DFT results

Formula; Space group; System; expt.; Method; Remark; Result
Ge3Si3N8; P-6; -; -; PET-OMAD-S (machine-learned potential); -; volume 11 Å^3/atom
rhombohedral ScInN2; R-3m; ε_biax = +3% in the (11-20) plane; -; DFT (PBEsol); doubtful; elastic strain energy 26.02 meV per atom
Ti2InC MAX phase; -; under an applied pressure of 9 GPa; -; PW91; -; volume 14 Å^3/atom
monoclinic IrCoNi2Si4; Pm; -; -; MACE-MPA-0 (machine-learned potential); -; bulk elastic modulus 172 GPa
trigonal Mg3Zn2CdS3Se3; P31m; uniaxial [0001] strain of +2.4%; -; r²SCAN+D4; -; total (electronic + ionic) dielectric constant 8
monoclinic YSc4In3N8; Pm; ε_biax = -1% in the (001) plane; -; revPBE; -; directionally averaged hole effective mass (harmonic mean) 0.584 m0
CuPt-ordered InGaSb2; R3m; -; -; DFT (PBE); -; formation enthalpy -0.1 eV per atom
orthorhombic In3GaAsSb3; Pmm2; +3.6% [100]/[010] shear strain; -; DFT (r2SCAN); -; "elastic strain energy 2.100 meV per atom; τ_shear 0.603 GPa"
tetragonal Fe2Pt; I4/mmm; -; -; DFT (PBEsol); -; "density 13.35 g/cc; mean distance to the closest neighbouring atom 2.486 Å; lattice parameter a 2.893 Å; lattice parameter c 9.120 Å; mean Pt-site bond distance (CN = 12) 2.710 Å"
Cd8STe7; Pmmm; -; -; PET-OMat-S (machine-learned potential); -; formation enthalpy -0.3 eV per atom
Nb2CN; Pmmm; -; -; DFT (PBE); -; volume 11 Å^3/atom
KO4Cl; F-43m; -; KO4Cl (Pnma): band gap 6.0 eV (approximate value); rev-vdW-DF2; -; calculated lowest direct band-gap energy E_dir 4.606 eV
orthorhombic SiGe; Pmma; -; -; DFT-LDA; -; bulk elastic modulus 81 GPa
hexagonal TaNb5N6; P-62m; -; -; DFT (PBEsol); -; "lattice parameter a 5.118 Å; lattice parameter c 5.514 Å; density 9.684 g/cc; mean distance to the closest neighbouring atom 2.186 Å; shortest Ta nearest-neighbour distance 2.180 Å; longest Ta–neighbour distance in the first coordination sphere 2.180 Å"
orthorhombic ZrAlB4; Pmmm; ε_biax = -1% in the (001) plane; -; DFT (PBE); -; "N(E) within ~0.2 eV of E_F 0.153 states/eV per atom; elastic strain energy 2.908 meV per atom; mean in-plane normal stress in the tension-positive convention -5.014 GPa"
monoclinic FeCo2NiB4; Pm; ε_biax = -1.5% in the (100) plane; -; revPBE; -; "N(E) within ~0.2 eV of E_F 0.297 states/eV per atom; spin polarization near the Fermi level -22.79 %; maximum local spin moment 0.532 Bohr magnetons"
SnPbF8; -; sheet; -; DFT (r2SCAN); -; electron affinity (EA) 7.9 eV
rhombohedral TaVCN; R3m; -; -; DFT (PBEsol); -; formation enthalpy -0.9 eV per atom
tetragonal titanium aluminide; P4/nmm; +3% uniaxial deformation along [110], cell otherwise fixed; -; RPBE; -; "N(E) within ~0.2 eV of E_F 1.026 states/eV per atom; uniaxial normal stress (compression negative) 3.757 GPa"
orthorhombic mercury thiogallate; Ama2; ε_biax = -1.2% in the (001) plane; unstrained HgGa2S4 (chalcopyrite type, I-4): density 4.95 g/cm³; DFT (r2SCAN); -; "lattice parameter a 7.676 Å; b-axis length 7.713 Å; lattice parameter c 10.76 Å; density 4.883 g/cc; mean distance to the closest neighbouring atom 2.306 Å; shortest S nearest-neighbour distance 2.217 Å"
indium nitride; -; -; "C12 104 GPa (wurtzite, 300 K); InN (P63mc): C11 225 GPa (film, grazing-incidence inelastic x-ray scattering), C13 108 GPa (film, grazing-incidence inelastic x-ray scattering), C33 265 GPa (film, grazing-incidence inelastic x-ray scattering)"; GFN1-xTB (tight binding); -; "polycrystalline shear modulus in the Voigt-Reuss-Hill approximation 28.56 GPa; VRH Young's modulus 76.22 GPa; C11 118.8 GPa; C12 56.95 GPa; C13 52.31 GPa; C33 130.8 GPa"
trigonal Mg3S2Se; P-3m1; ε_biax = -2% in the (11-20) plane; -; DFT-LDA; -; "elastic strain energy 7.884 meV per atom; mean in-plane normal stress in the tension-positive convention -3.603 GPa"
rhombohedral B5P3As2; R3m; ε_biax = +3% in the (0001) plane; -; DFT (r2SCAN); -; "directionally averaged hole effective mass (harmonic mean) 0.253 m0; elastic strain energy 26.95 meV per atom; mean in-plane normal stress in the tension-positive convention 11.14 GPa"
tetragonal YH2F; P4/mmm; under an applied pressure of 3 GPa; -; DFT (PBEsol); -; "lattice parameter a 4.133 Å; lattice parameter c 4.254 Å; density 2.512 g/cc; mean distance to the closest neighbouring atom 2.082 Å; shortest H nearest-neighbour distance 2.066 Å; longest H–neighbour distance in the first coordination sphere 2.066 Å"